{"formula": "GaSb", "sg": "R-3m", "case": "+2% uniaxial strain along [0001], other dimensions held", "xc": "HSE12s", "theoretical direct band gap [eV]": 0.515, "experiment": "unstrained GaSb (zinc blende, F-43m): band gap = 0.72 eV (300 K, optical absorption)"}
{"formula": "MgThI2Br4", "sg": "C2/m", "xc": "SevenNet-l3i5+D3(BJ) (machine-learned potential)", "volume per atom [Å³ per atom]": 36.8}
{"formula": "MgYPt2", "sg": "Fm-3m", "xc": "r2SCAN", "bulk modulus B_0 [GPa]": 119}
{"formula": "LaScTa2O8", "sg": "C2", "case": "-3% biaxial strain in the (100) plane", "xc": "G0W0+BSE", "remark": "doubtful", "ground-state direct-exciton binding energy [eV]": 0.534, "optical gap (lowest bright exciton) [eV]": 5.565, "refractive index at λ = 589 nm from the Bethe–Salpeter equation": 2.196}
{"formula": "SrAg2S2", "sg": "I4_1/amd", "case": "[110] axis strained uniaxially by -2%", "xc": "HSE06", "mean ε_trans [%]": 0.580}
{"formula": "Sr4BiTe2Br", "sg": "I4/mmm", "xc": "PET-OMat-S (machine-learned potential)", "frequency of the lowest Γ-point optical mode (negative values denote imaginary frequencies) [cm⁻¹]": 42.84}
{"formula": "Sr3PbTe4", "sg": "Pmmm", "xc": "GAM", "remark": "doubtful: it includes the strain energy of another functional's geometry", "enthalpy of formation [eV/atom]": -1.08}
{"formula": "CdGe2ZnO4", "sg": "Pm", "xc": "r2SCAN", "volume per atom [Å³ per atom]": 14.4}
{"formula": "CsSrSb", "sg": "P4/nmm", "xc": "PBEsol", "enthalpy of formation [eV/atom]": -0.81}
{"formula": "Cu2CdSnSSe3", "sg": "Cm", "case": "+2% uniaxial strain along [010]", "xc": "PBEsol", "E(ε) − E(0) [meV per atom]": 1.953, "σ (uniaxial, tension positive) [GPa]": 1.359}
{"formula": "Ba2PdH4", "sg": "I4/mmm", "xc": "PBEsol", "volume per atom [Å³ per atom]": 16.9}
{"formula": "ScSb2O4Cl", "sg": "P4/mmm", "xc": "PBEsol", "conduction-band effective mass [m_e]": 0.25}
{"formula": "NbIr", "sg": "Cmcm", "xc": "PBEsol", "density of states within about 0.2 eV of the Fermi energy [states/eV per atom]": 0.723, "⟨v_F⟩ [10⁵ m/s]": 4.012, "Drude ħω_p (rms average over x, y and z) [eV]": 5.024, "product of resistivity and electron mean free path, averaged over directions [10⁻¹⁶ Ω m²]": 10.07}
{"formula": "K2Ti2F4Br3Cl", "sg": "I4mm", "xc": "r2SCAN", "density [g/cm^3]": 3.233, "mean nearest-neighbour distance [Å]": 2.379, "cell parameter a [Å]": 5.564, "lattice parameter c [Å]": 17.42, "average Cl nearest-neighbor distance [Å]": 2.442, "average Br nearest-neighbor distance [Å]": 2.591}
{"formula": "Mg2Ga3AlO8", "sg": "R3m", "case": "-0.75% biaxial strain parallel to (0001)", "xc": "PBEsol", "remark": "without LO-TO splitting", "highest phonon wavenumber at q = 0 (without LO–TO splitting) [cm⁻¹]": 722}
{"formula": "Mn4Ru2Al3Ga3", "sg": "I4/mmm", "xc": "PBEsol", "remark": "doubtful: the cell and its end members may not have kept one structure", "ΔH_mix relative to Mn2RuAl3 (P4/mmm) and Mn2RuGa3 (P4/mmm) [meV per atom]": 3.144}
{"formula": "HfV4W", "sg": "F-43m", "xc": "PBEsol", "Poisson's ratio (Voigt–Reuss–Hill average)": 0.421, "polycrystalline longitudinal sound velocity [km/s]": 4.824, "S-wave velocity of the polycrystalline material [km/s]": 1.786, "θ_D from the mean sound velocity [K]": 246.5}
{"formula": "Co2SbAsS2", "sg": "P2_1", "case": "[001] axis strained uniaxially by +2%", "xc": "HSE06", "theoretical energy band gap [eV]": 1.47}
{"formula": "Mg2Hg2Se3Te", "sg": "R3m", "case": "(11-20) plane strained biaxially by +2%, remaining dimensions unchanged", "xc": "PBEsol", "remark": "without LO-TO splitting", "highest phonon wavenumber at q = 0 (without LO–TO splitting) [cm⁻¹]": 286}
{"formula": "ordered Hf0.5Ti0.5O2", "sg": "I4_1md", "case": "uniaxial [001] strain of +3.6%, laterally clamped", "xc": "PBEsol", "E(ε) − E(0) [meV per atom]": 21.05, "σ (uniaxial, tension positive) [GPa]": 15.77}
{"formula": "LaAuS2", "sg": "P21/m", "case": "+1.2% uniaxial strain along [100]", "xc": "PBEsol", "cell parameter a [Å]": 4.499, "length of lattice vector b [Å]": 5.561, "lattice parameter c [Å]": 9.980, "density [g/cm^3]": 5.445, "mean nearest-neighbour distance [Å]": 2.582, "distance from lanthanum to the closest atom in its first coordination shell [Å]": 2.859}
{"formula": "Ti2CuAl", "sg": "Pmmm", "xc": "LDA", "density of states within about 0.2 eV of the Fermi energy [states/eV per atom]": 0.898, "⟨v_F⟩ [10⁵ m/s]": 3.398}
{"formula": "CaMg2Te3", "sg": "Immm", "xc": "MS-B86bl", "conduction-band effective mass [m_e]": 0.38}
{"formula": "Hg4ZnSe2Te3", "sg": "R3m", "case": "-1% biaxial strain parallel to (11-20)", "xc": "PET-OMat-S+D3(BJ) (machine-learned potential)", "volume per atom [Å³ per atom]": 31.2}
{"formula": "Hf2RuCu", "sg": "Fm-3m", "case": "[110] axis strained uniaxially by +0.8%", "xc": "PBEsol", "theoretical energy band gap [eV]": 0.00}
{"formula": "Hf2Ge", "sg": "I4/mcm", "xc": "r2SCAN+rVV10", "enthalpy of formation [eV/atom]": -0.75}
{"formula": "ordered Zn0.5Hg0.5S", "sg": "P3m1", "case": "lattice parameters set to ZnHgSe2 values", "xc": "mTASK", "theoretical energy band gap [eV]": 1.16}
{"formula": "AlB2N3", "sg": "P6_3mc", "case": "(0001) plane strained biaxially by -1.5%, remaining dimensions unchanged", "xc": "DD-RSH-CAM", "theoretical energy band gap [eV]": 5.87}
{"formula": "VSbO5", "sg": "C2/c", "xc": "HISS", "remark": "doubtful: the cell is unstable against strain in DFT", "bulk modulus B_0 [GPa]": 99}
{"formula": "NaRb2TlF6", "sg": "R-3", "case": "-2.25% biaxial strain in the (0001) plane", "xc": "r2SCAN", "static relative permittivity": 9.0}
{"formula": "LaAu2Zn3", "sg": "P6/mmm", "xc": "r2SCAN", "density of states within about 0.2 eV of the Fermi energy [states/eV per atom]": 0.524, "Drude ħω_p (rms average over x, y and z) [eV]": 5.426, "free-carrier plasma energy in the ab plane [eV]": 5.074, "c-axis Drude plasma frequency [eV]": 6.069, "product of resistivity and electron mean free path, averaged over directions [10⁻¹⁶ Ω m²]": 11.96, "ρ_0λ within the basal plane [10⁻¹⁶ Ω m²]": 12.75}
{"formula": "γ-Nb4N3", "xc": "r2SCAN", "enthalpy of formation [eV/atom]": -1.14}